Simulation summary

Crystal; Symmetry; Case; experimental value; Theory; Result
Na₂PdC₂; P-3m1, no. 164; at 2.5 GPa; Na2PdC2 (P-3m1) at ambient pressure: smallest direct gap = 2.09 eV (powder, diffuse reflectance); HSE06@PBE; calculated minimum direct energy gap 1.826 eV
PbTiO₃ (lead titanate); Amm2, no. 38; lattice parameters set to PbZrO₃ values; -; r²SCAN; calculated minimum direct energy gap 3.178 eV
ordered Hf₀.₅Zr₀.₅O₂; P-4m2, no. 115; (001) in-plane biaxial strain of -3%, no out-of-plane cell relaxation; -; r²SCAN; calculated minimum direct energy gap 5.127 eV
SnO₂ (tin dioxide); C222₁, no. 20; -; SnO2 (rutile, P42/mnm): band gap = 3.6 eV (single crystal); GGA-PBEsol; calculated minimum direct energy gap 2.165 eV
rock-salt cesium bromide; Fm-3m, no. 225; ε_biax = -3% in the (001) plane; unstrained CsBr (Pm-3m): band gap = 7.3 eV; HSE; calculated minimum direct energy gap 5.506 eV
ordered Ba₀.₅Sr₀.₅Hf₀.₅Ti₀.₅O₃; F-43m, no. 216; ε_biax = +3.6% in the (110) plane; -; GGA-PBEsol; calculated minimum direct energy gap 2.262 eV
orthorhombic yttrium chromite; -; AFM stacking of FM (010) layers; YCrO3 (Pnma): ordered moment = 2.96 μB (for Cr, 4.2 K); HSE; "calculated minimum direct energy gap 4.035 eV; max. atomic spin moment ms 2.859 μB"
ordered Ga₀.₂₅Al₀.₇₅N; Pmm2, no. 25; -; Ga0.25Al0.75N (alloy, P63mc): band gap = 5.2 eV (film, doped, 295 K, photoluminescence); HSE; calculated minimum direct energy gap 4.508 eV
ordered Ga₀.₅Al₀.₅P₀.₅Sb₀.₅; P3m1, no. 156; -; -; GW (G0W0 from PBE); calculated minimum direct energy gap 0.769 eV
RbCl (rubidium chloride); Fm-3m, no. 225; lattice parameters set to KCl values; unstrained RbCl (rocksalt, Fm-3m): band gap = 8.2 eV (80 K, direct, Γ15(3/2)-Γ1 interband threshold, optical absorption); r2SCAN+D3(BJ); calculated minimum direct energy gap 6.158 eV
ordered In₀.₅Ga₀.₅N; Cm, no. 8; ε_biax = +2.4% in the (010) plane; In0.5Ga0.5N (alloy, wurtzite, P63mc): band gap = 1.75 eV (film, 295 K, optical absorption); HSE06@PBE; calculated minimum direct energy gap 1.185 eV
ordered W₀.₅Mo₀.₅Se₂; P-6m2, no. 187; lattice parameters set to WMoS₄ values; unstrained W0.5Mo0.5Se2 (alloy, P63/mmc): smallest direct gap = 1.6 eV (80 K, reflectance); HSE06@PBE; calculated minimum direct energy gap 1.797 eV